First-principles data

Calculations on tetragonal Gd2O2Te [No. 139] with DFT-PBEsol yield an atomic volume of 19.1 A^3/atom. When Gd2O2Te (I4/mmm) is measured, the volume is 19.67 Å³/atom (diffraction).

With DFT (LDA), we obtain for trigonal Sn2GeS6 [No. 164] an atomic volume of 20.7 A^3/atom.

With r2SCAN+SOC, we obtain for monoclinic Ag3Bi2 intermetallic [No. 12] a calculated bandgap of 0.00 eV.

Calculations on monoclinic Cu4LiAl intermetallic [No. 12] (-1% uniaxial deformation along [001]) with vdW-DF2 yield a density of states within about 0.2 eV of the Fermi energy of 0.299 states/eV per atom, an energy difference ΔE with respect to the unstrained lattice of 0.347 meV/atom and an axial stress under uniaxial loading (tensile positive) of -0.727 GPa.

With DFT-r2SCAN, we obtain for rhombohedral SrCa3Pt2Pd intermetallic [No. 166] (ordering with R-3m symmetry, 25% of pairs unlike) a density of states within about 0.4 eV of the Fermi energy of 0.316 states/eV per atom and a relative energy taking the R3m atomic ordering with 50% unlike-species pairs as zero of 14.14 meV/atom.

Calculations on Nb4Co3Ni3Cu2 [Pm] (-1.6% biaxial strain in the (001) plane) with PET-MAD-S 1.6 (machine-learned potential) yield an atomic volume of 12.6 A^3/atom.

With SCAN+rVV10, we obtain for orthorhombic nickel silver fluoride (NiAgF4) [No. 65] a spin polarization ratio near the Fermi energy of 99.20 % and a largest local magnetic moment (spin contribution) of 1.562 μ_B.

With HSE06+D3, we obtain for rhombohedral C4F6 [No. 166] (pressure: 6 GPa) a calculated bandgap of 7.37 eV.